ordered Cd0.25Zn0.75Te (space group Amm2, #38) by PBE+D3 → cell volume per atom 30.0 Å³/atom
ordered In0.5Al0.5Sb (space group Pmn2_1, #31), +0.75% isotropic strain within the (100) plane by GGA-PBEsol → a-axis length 4.451 angstrom, b-axis length 7.790 angstrom, lattice constant c 7.406 angstrom, crystal density 4.984 g/cm³, average nearest-neighbour interatomic distance 2.710 angstrom, minimum distance from In to its nearest neighbors 2.799 angstrom
Ti4Ir7Ge6 (space group Im-3m, #229), cell parameters taken from Ti4Co7Ge6 by GGA-PBEsol → density of states within about 0.4 eV of the Fermi energy 0.439 states/eV per atom
HfTa3O8 (space group Pmmm, #47), uniaxial [010] strain of -4.5% by GGA-PBE → density of states within about 0.4 eV of the Fermi energy 0.441 states/eV per atom
Be (space group P6_3/mmc, #194) by PET-OMAD-S (machine-learned potential) → cell volume per atom 7.8 Å³/atom; vs expt.: volume 8.11 Å³/atom (diffraction)
CdSiO3 (space group Pmn2_1, #31), pressurized to 2 GPa by LDA → calculated band gap 1.79 eV; vs expt.: CdSiO3 (P21/c) at ambient pressure: band gap 5.1 eV (powder, 10 K, synchrotron UV-VUV luminescence excitation edge)
AgAuTe (space group Cmcm, #63), uniaxial [001] strain of -1.5% by GGA-PBE → cell volume per atom 26.2 Å³/atom
GeTiN2 (space group R-3m) by r²SCAN (remark: doubtful) → density of states within about 0.2 eV of the Fermi energy 0.122 states/eV per atom
FeMn (space group P4/mmm) by GGA-PBEsol (remark: doubtful: a missing or small moment may come from starting with too little spin, or none) → density of states within about 0.2 eV of the Fermi energy 1.504 states/eV per atom, Fermi velocity averaged over the Fermi surface 3.207 10⁵ m/s
Mg3PbS4 (space group Pm-3m, #221) by LAK → calculated band gap 0.00 eV
AlBNAs (space group P3m1, #156) by LDA → cell volume per atom 13.4 Å³/atom
GeNBr, 2D sheet, cell parameters taken from TiNBr by GGA-PBE → valence band maximum below the vacuum level 6.66 eV
ordered Ge2.5Si0.5C (space group R3m, #160) by GGA-PBE → cell volume per atom 17.6 Å³/atom
Sc2TiSiO7 (space group Cm, #8), -2.4% isotropic strain within the (001) plane by GGA-PBEsol → calculated band gap 3.95 eV
Pb3ZrHf2O9 (space group P4/mmm, #123), pressurized to 5 GPa by HSE06@PBE → calculated band gap 3.49 eV
BAlN2 (space group P3m1) by GW (G0W0 from PBE) → calculated band gap 5.63 eV
Zr3Si3N8 (space group R-3m, #166), +1.5% [11-20] uniaxial strain, lateral dimensions fixed by GGA-PBEsol (remark: doubtful) → hole effective mass (harmonic mean over directions) 0.632 m_e
BaC2 (space group P6/mmm, #191) by LDA → cell volume per atom 12.2 Å³/atom
Ti3VC2N2 (space group R-3m, #166), uniaxial [0001] strain of -0.8% by GGA-PBE → density of states within about 0.2 eV of the Fermi energy 0.421 states/eV per atom, strain energy 0.861 meV/atom, uniaxial stress (tension positive) -3.523 GPa
TiSnS4 (space group Imma, #74), uniaxial [001] strain of -1% by GGA-PBE → a-axis length 6.994 angstrom, b-axis length 7.464 angstrom, lattice constant c 10.28 angstrom, crystal density 3.648 g/cm³, average nearest-neighbour interatomic distance 2.480 angstrom, minimum distance from Sn to its nearest neighbors 2.576 angstrom
rock-salt PbS (space group Fm-3m), at 4 GPa by GGA-PBEsol → cell volume per atom 24.2 Å³/atom; vs expt.: PbS (Fm-3m) at ambient pressure: volume 25.86 Å³/atom (120 K, diffraction)
GeBiSbS4 (space group Cm, #8) by optB88-vdW → cell volume per atom 24.6 Å³/atom
L10 PdNi by GGA-PBE (remark: doubtful: it includes the strain energy of another functional's geometry) → total energy with respect to the R-3m-ordered phase -30.76 meV/atom
Pb2HfNbO6 (space group P4/mmm), at 9 GPa by revTPSS → electronic density of states at the Fermi level N(EF) 0.386 states/eV per atom
Y2ScInN4 (space group R3m), at 16 GPa by GGA-PBEsol → calculated band gap 0.68 eV
CO2 (space group Pna2_1, #33) by HSE06@PBE → calculated band gap 9.85 eV
WNb3S7Se (space group P3m1, #156) by PBE+D3(BJ) → cell volume per atom 18.7 Å³/atom
Mn2PtNi (space group P4/mmm) by LDA (remark: not the ground state) → density of states within about 0.2 eV of the Fermi energy 0.935 states/eV per atom, Fermi velocity averaged over the Fermi surface 3.334 10⁵ m/s, spin polarization around the Fermi energy -9.63 %, highest spin moment of any atom 3.280 Bohr magnetons
tetragonal LaOF (space group P4/nmm, #129) by GGA-PBE (remark: without LO-TO splitting) → ω_max(Γ) 484 cm⁻¹
cubic SnP, uniaxial [001] strain of -3% by GGA-PBEsol (remark: doubtful) → strain energy 10.99 meV/atom
ordered RuGe0.25Si0.75 (space group R3, #146) by MACE-MPA-0 (machine-learned potential) → cell volume per atom 13.6 Å³/atom
HfTiNbN3 (space group P-3m1, #164), uniaxial [0001] strain of +3% by r²SCAN → cell volume per atom 10.7 Å³/atom